Simulation summary

At the r2SCAN level, Ca3PbCdS5 (Cm) shows a net magnetization of 0.00 μB per atom.

According to r2SCAN+rVV10, ordered Na0.75Li0.25CO2 (P1) has a bulk modulus of 40 GPa.

According to r2SCAN, RbSc4Zr3N8 (R-3m) has a cell volume per atom of 12.7 A^3/atom.

According to r2SCAN, a (001)-oriented VRu2Ir2 surface (C2/c) has a workfunction of 5.02 eV.

At the r2SCAN+rVV10 level, ordered Ga0.5Al0.5Te (Cmc2_1) shows a computed band gap of 1.67 eV.

At the r2SCAN level, the (001) surface of Sc2AsS (I41/amd) shows a r2SCAN molecular adsorption energy of NH3 of -0.83 eV.

At the HSE06 level, Zn3MoN4 (Pnma) shows a computed smallest direct band-gap energy E_g,dir of 3.07 eV, a computed SOC-corrected band gap of 3.00 eV, a density of 5.74 g/cc and an E_compound − E_competing phases of 36 meV/atom.

As measured, Rb3AuO (Pm-3m) has a volume of 33.29 Å³/atom (diffraction). According to r2SCAN+rVV10, antiperovskite Rb3AuO has a cell volume per atom of 32.4 A^3/atom.

At the r2SCAN level, BaPt2O4 (P-1) (nonmagnetic calculation) shows a cell volume per atom of 14.4 A^3/atom.

According to r2SCAN, Lu3HfV4O12 (P21/m) has a formation enthalpy of -3.23 eV/atom.

According to r2SCAN, Zr2GeSiSbTe (Pmm2) has a shear modulus of 66 GPa and a modulus of elasticity of 163 GPa.

At the r2SCAN+rVV10 level, Ba7Cu2Bi (P4bm) shows a formation enthalpy of -0.23 eV/atom.